First-principles data

| formula | symmetry | method | result | expt. |
|---|---|---|---|---|
| Ti2MnNi2Al5 | P4/mbm | r²SCAN | highest spin moment in any atom-centred sphere 3.44 μB; avg. spin splitting (VBM − 1 eV to VBM) 0.022 eV; avg. spin splitting (CBM to CBM + 1 eV) 0.023 eV; maximum current spin polarization 0.0 %; min E(other magnetic orders) − min E(altermagnetic orders) 2.4 meV per magnetic atom | - |
| BaYNiSe3 | Cmcm | r2SCAN+rVV10 | highest spin moment in any atom-centred sphere 0.88 μB | - |
| Mn2Pd2PtAu2 | C2/m | r²SCAN | highest spin moment in any atom-centred sphere 4.15 μB | - |
| Hf2NbMn3 | Amm2 | r²SCAN | highest spin moment in any atom-centred sphere 3.25 μB | - |
| barium monoferrite (BaFe2S4) | I4/m | r²SCAN | highest spin moment in any atom-centred sphere 3.16 μB | - |
| Nb8Fe2PdSb4 | I-42m | r²SCAN | highest spin moment in any atom-centred sphere 2.47 μB; avg. spin splitting (VBM − 1 eV to VBM) 0.023 eV; avg. spin splitting (CBM to CBM + 1 eV) 0.024 eV; maximum current spin polarization 10 % | - |
| Tl3Ce3GeSe8 | R-3m | r2SCAN+rVV10 | highest spin moment in any atom-centred sphere 0.43 μB | - |
| LaCoPdGe2 | I-4m2 | r²SCAN | highest spin moment in any atom-centred sphere 1.68 μB | - |
| V6Mn2Al | C2/m | r²SCAN | highest spin moment in any atom-centred sphere 2.58 μB | - |
| NbMn4Ir | F-43m | r²SCAN | highest spin moment in any atom-centred sphere 2.95 μB; min E(other magnetic orders) − min E(altermagnetic orders) -0.9 meV per magnetic atom | - |
| CaAuF6 | P-1 | r²SCAN | highest spin moment in any atom-centred sphere 0.37 μB | - |
| Sr2CuO2I2 | I4/mmm | r2SCAN+U+rVV10 | highest spin moment in any atom-centred sphere 0.58 μB | - |
| CsZnUSe3 | Cmcm | r2SCAN+rVV10 | highest spin moment in any atom-centred sphere 2.68 μB; min E(other magnetic orders) − min E(altermagnetic orders) -15 meV per magnetic atom | - |
| Sr2BiFeO6 | P21/c | r2SCAN+U | highest spin moment in any atom-centred sphere 3.95 μB; avg. spin splitting (VBM − 1 eV to VBM) 0.012 eV; avg. spin splitting (CBM to CBM + 1 eV) 0.012 eV; min E(other magnetic orders) − min E(altermagnetic orders) 0.5 meV per magnetic atom | - |
| PuMoO6 | P21/c | r2SCAN+U | highest spin moment in any atom-centred sphere 1.63 μB; min E(other magnetic orders) − min E(altermagnetic orders) -0.8 meV per magnetic atom | - |
| Ca2FeN2 | C2/m | r²SCAN | highest spin moment in any atom-centred sphere 2.59 μB | - |
| BeVF4 | Cmcm | r2SCAN+U | highest spin moment in any atom-centred sphere 2.26 μB; min E(other magnetic orders) − min E(altermagnetic orders) -0.5 meV per magnetic atom | - |
| NbMoCo6 | Pmm2 | r²SCAN | highest spin moment in any atom-centred sphere 1.69 μB | - |
| Y4FeAl | C2/m | r²SCAN | highest spin moment in any atom-centred sphere 2.26 μB | - |
| Y2CoNiZn | Imm2 | r²SCAN | highest spin moment in any atom-centred sphere 1.18 μB | - |
| BaMnO3 | P63cm | r2SCAN+U | highest spin moment in any atom-centred sphere 2.54 μB; avg. spin splitting (VBM − 1 eV to VBM) 0.004 eV; avg. spin splitting (CBM to CBM + 1 eV) 0.004 eV; min E(other magnetic orders) − min E(altermagnetic orders) 0.1 meV per magnetic atom | ordered moment 1.31 μB (for Mn, at 1.7 K, by neutron diffraction, on a powder) |
| Ag2USe3 | P21/m | r2SCAN+rVV10 | highest spin moment in any atom-centred sphere 2.02 μB | - |
| CuNiMnO4 | Imma | r2SCAN+U | highest spin moment in any atom-centred sphere 2.66 μB | - |
| La3Co2Zn3 | Cmcm | r²SCAN | highest spin moment in any atom-centred sphere 1.42 μB; min E(other magnetic orders) − min E(altermagnetic orders) -28 meV per magnetic atom | - |
| Rb4Ni3F10 | I4/mmm | r2SCAN+U | highest spin moment in any atom-centred sphere 1.75 μB | - |
| ScAlIrO6 | P-31c | r²SCAN | highest spin moment in any atom-centred sphere 1.05 μB | - |
| Na2AgNpS4 | P2/m | r²SCAN | highest spin moment in any atom-centred sphere 2.83 μB | - |
| La3MnAlSe7 | P63 | r2SCAN+rVV10 | highest spin moment in any atom-centred sphere 4.32 μB; avg. spin splitting (VBM − 1 eV to VBM) 0.029 eV; avg. spin splitting (CBM to CBM + 1 eV) 0.007 eV; min E(other magnetic orders) − min E(altermagnetic orders) 0.1 meV per magnetic atom | - |
| RbBa2Ni2F11 | I4/mmm | r2SCAN+U | highest spin moment in any atom-centred sphere 0.90 μB | - |
| MoPt6Zn | P4/mmm | r²SCAN | highest spin moment in any atom-centred sphere 0.59 μB | - |
| BaSrCrO4 | P21/m | r2SCAN+U | highest spin moment in any atom-centred sphere 1.47 μB | - |
| Fe3(PO4)2(OH)2 | P21/c | r2SCAN+U | highest spin moment in any atom-centred sphere 3.98 μB; avg. spin splitting (VBM − 1 eV to VBM) 0.005 eV; avg. spin splitting (CBM to CBM + 1 eV) 0.018 eV; min E(other magnetic orders) − min E(altermagnetic orders) 3.1 meV per magnetic atom | - |